Computed values

At the HSE06 level, Si₂C₃ in #12 (uniaxial strain ∥ [100]: +2%, transverse dimensions constant) shows a calculated smallest direct gap of 2.636 eV.
At the HSE06 level, ScTa3O9 in Pnma shows a calculated smallest direct gap of 4.222 eV.
At the HSE06 level, B8 barium monoxide shows a calculated smallest direct gap of 3.874 eV and an optical transition energy (median) of 9.185 eV. As measured, BaO (NaCl type, Fm-3m) has a smallest direct gap of 3.98 eV (single crystal, 2 K, direct gap at X point).
According to HSE06, Zr₂SrBaO₆ in #160 (at 5 GPa) has a calculated smallest direct gap of 4.926 eV.
According to HSE06, CdLaPSe in #166 (keeping the LaCdPS lattice) has a calculated smallest direct gap of 1.226 eV.
According to B3LYP, CsSrP in P4/nmm has a calculated smallest direct gap of 2.470 eV.
At the r2SCAN level, CaSrNI in #164 shows a calculated smallest direct gap of 2.435 eV.
At the HSE06 level, SnGe₈Si₃ in #156 shows a calculated smallest direct gap of 0.214 eV.
According to rev-vdW-DF2, Mg2Al2Se5 in P-3m1 has a calculated smallest direct gap of 1.142 eV.
According to AM05, Cd₂BeMgTe₄ in #156 has a calculated smallest direct gap of 1.259 eV.
At the HSE06+D3(BJ) level, C₁₈H₁₀F₃NO₆S₄ in #2 (at 3 GPa) shows a calculated smallest direct gap of 1.751 eV.
At the PBEsol+D3 level, Ga3Al5PAs7 in R3m (at 4.5 GPa) shows a calculated smallest direct gap of 1.501 eV.
At the HSE06 level, SnSe (tin monoselenide) in #11 (uniaxial strain ε = -2% along [100]) shows a calculated smallest direct gap of 0.865 eV and a hole eff. mass (directional harmonic avg.) of 0.127 mₑ. As measured, unstrained SnSe (orthorhombic Pnma (layered, black-phosphorus-like)) has a hole mass of 0.2 m_e (Shubnikov-de Haas oscillations). As measured, unstrained SnSe (orthorhombic layered Pmcn, Pnma) has a smallest direct gap of 1.05 eV (300 K, polarised white-light reflection/transmission).
At the mTASK level, AlLaSiO in #186 (at 7.5 GPa) shows a calculated smallest direct gap of 1.789 eV.
At the HSE06+D3(BJ) level, C₁₄H₁₄N₄O₄ in #2 ((001) in-plane biaxial strain of -1.5%) shows a calculated smallest direct gap of 3.221 eV.
At the PBEsol level, PbGe₄Se₃Te₂ in #107 (remark: doubtful: the gap is so narrow that the bands may be crossed or inverted) shows a calculated smallest direct gap of 0.150 eV.
At the M11 level, Cs2AuBi in Cmcm (+3% biaxial strain in the (100) plane, other dimensions held) shows a calculated smallest direct gap of 4.812 eV.
At the HSE06+D3(BJ) level, gamma-selenium(IV) oxide (shear strain of +3.6% between the [001] and [100] directions) shows a calculated smallest direct gap of 5.263 eV.
According to HSE06, Ag2SiSeTe2 in Cmc21 (+1.6% biaxial strain in the (100) plane, other dimensions held) has a calculated smallest direct gap of 1.319 eV.
According to mBJ, Al₅As₃Se₃ in #25 (at 0.5 GPa) has a calculated smallest direct gap of 1.936 eV.
At the Hartree-Fock level, RhC₆N₆H₃ in #162 shows a calculated smallest direct gap of 15.69 eV.
At the GW (G0W0 from HSE06) level, N (nitrogen) in #194 shows a calculated smallest direct gap of 14.13 eV. Experiment gives N2 (Pa-3) an optical gap of 8.5 eV (film, 6 K, VUV absorption).
At the evGW0@r²SCAN level, ZnSnSSe in #156 ((0001) in-plane biaxial strain of +1%) shows a calculated smallest direct gap of 1.793 eV.
At the GW (G0W0 from r²SCAN) level, C₃H₆MoN₂O₆ in #11 shows a calculated smallest direct gap of 5.506 eV.